How well do first-principles methods describe Ba4In6O13 (Iba2)?

Volume
- calculated, HSEsol: 15.28 Å³/atom
- calculated, DFT (PBEsol): 15.61 Å³/atom
- calculated, hybrid DFT (HSE06): 15.73 Å³/atom
- calculated, r²SCAN+rVV10: 15.61 Å³/atom
- calculated, DFT (r2SCAN): 15.79 Å³/atom
- calculated, r²SCANh: 15.66 Å³/atom
- measured: 15.51 Å³/atom (diffraction)